First-principles data

Formula & Space group & Case & Functional & Atomic volume [Å^3/atom] & measured \\
\hline
sphalerite-type cadmium telluride & - & ε_[001] = -1.5%, uniaxial & r²SCAN & 35.2 & unstrained CdTe (F-43m): volume = 34.01 Å³/atom (diffraction) \\
3R-CaSi2 & R-3m & -2.4% uniaxial strain along [11-20] & PBEsol & 21.6 & unstrained CaSi2 (P-3m1): volume = 22.25 Å³/atom (diffraction) \\